cubic magnesium stannide; HSEsol; calculated min. direct gap 2.09 eV; vs experimental value: smallest direct gap 1.2 eV
rutile-type ferrous fluoride; PBE+D3 (remark: D3 may have made this false); bulk modulus B0 100 GPa; vs experimental value: bulk modulus 101 GPa (rutile, ultrasonic)
Be4Si2O7(OH)2 (space group Cmc21); r2SCANh, Reuss's bound, as under hydrostatic pressure; bulk modulus B0 74 GPa; vs experimental value: bulk modulus 70 GPa (bertrandite, single crystal, isothermal, static compression)
dipotassium tungstate (space group C2/m); HSE06 hybrid DFT; formation energy from the elements -2.2 eV/atom; vs experimental value: formation enthalpy -1580 kJ/mol (monoclinic)
rock salt lithium bromide (space group Fm-3m); DFT (PBEsol); bulk modulus B0 29 GPa; vs experimental value: bulk modulus 23.8 GPa (NaCl structure, 298 K, adiabatic)
cubic Laves phase yttrium dialuminide; rev-vdW-DF2; formation energy from the elements -0.6 eV/atom; vs experimental value: formation enthalpy -160.4 kJ/mol (Calvet calorimetry)
ZrGeTe4 (space group Cmc21); HSE06 hybrid DFT; length of lattice vector a 4.009 Å; b 17.167 Å; length of lattice vector c 11.050 Å; vs experimental value: a = 3.979, b = 15.93, c = 10.996 Å (150 K, diffraction, on the paper's own axes)
RbSb (space group P212121), on the r2SCAN+rVV10 structure; DD-RSH-CAM with spin-orbit coupling; calculated min. direct gap 1.36 eV; vs experimental value: band gap 0.88 eV